Simulation summary

Q: What does PBEsol give for orthorhombic P2Se5 (Fdd2) (+2.4% (100) biaxial strain)?
A: The hole mass (harmonic mean over directions) is 0.712 m_e, the energy relative to the unstrained cell is 1.030 meV/atom and the mean in-plane stress, positive in tension is 0.429 GPa.

Q: What does GFN1-xTB (tight binding) give for In6P5N (P31m)?
A: The bulk modulus is 67 GPa.

Task: estimate the PBE result for orthorhombic Ag3Sb (Pmmn).
Answer: volume 20.2 Å³ per atom
Experiment gives Ag3Sb (Pmmn) a volume of 19.03 Å³/atom (diffraction).

Task: estimate the PET-OMat-S+D3(BJ) (machine-learned potential) result for Sr2BiAsO6 (I4/m) (-4.5% biaxial strain in the (001) plane).
Answer: volume 13.0 Å³ per atom

Task: estimate the LDA result for ScTiO3 (R-3c).
Answer: energy of formation -3.39 eV per atom

Q: What does PBE+D3(BJ) give for 2H-CSi (P6_3mc) (+2% (0001) biaxial strain)?
A: The mean electronic relative permittivity is 7.170.
Experiment gives unstrained CSi (2H, P63mc) an electronic permittivity of 6.84 (along c).

Q: What does PBEsol give for ferroelectric LiO3Ta (R3c) (under uniaxial strain of +1% in the [11-20] direction) (remark: doubtful)?
A: The hole mass (harmonic mean over directions) is 2.232 m_e.

Task: estimate the PBE result for rhombohedral LuNaS2 (R-3m).
Answer: volume 22.1 Å³ per atom
As measured, it has a volume of 21.49 Å³/atom (293 K, diffraction).

Q: What does rSCAN give for cubic AlAu2Mn (Fm-3m)?
A: The density of states within about 0.2 eV of the Fermi level is 0.355 states/eV per atom, the mean Fermi velocity is 9.180 10⁵ m/s, the spin polarisation near the Fermi level is -32.55 % and the largest spin moment on one atom is 4.055 μB.

Task: estimate the SevenNet-l3i5 (machine-learned potential) result for trigonal AuPt2 (P-3m1) (at the lattice parameters of Pt2Pd).
Answer: lowest optical phonon at the zone centre (negative if imaginary) 62.04 cm⁻¹

Q: What does PET-OMat-S (machine-learned potential) give for SnO2 (R32)?
A: The elastic constant C44 is 11.70 GPa, the Poisson's ratio (Hill average) is 0.339, the longitudinal speed of sound in a polycrystal is 3.410 km/s, the transverse speed of sound in a polycrystal is 1.685 km/s and the elastic Debye temperature is 188.6 K.
Measurements on SnO2 (P42/mnm) find a Poisson's ratio of 0.29 (single crystal, Voigt-Reuss-Hill average of ultrasonic elastic constants), a transverse speed of sound of 3.809 km/s (single crystal, Voigt-Reuss-Hill average of ultrasonic elastic constants) and a Debye temperature of 570 K. Measurements on SnO2 (rutile, P42/mnm) find a longitudinal speed of sound of 6.91 km/s (polycrystal).

Q: What does PBE give for cubic AgCo3 (Pm-3m)?
A: The density of states within about 0.2 eV of the Fermi level is 1.162 states/eV per atom, the mean Fermi velocity is 2.965 10⁵ m/s, the spin polarisation near the Fermi level is -75.24 %, the shear modulus (Hill average) is 75.56 GPa, the Young's modulus (Hill average) is 196.4 GPa and the elastic constant C11 is 226.1 GPa.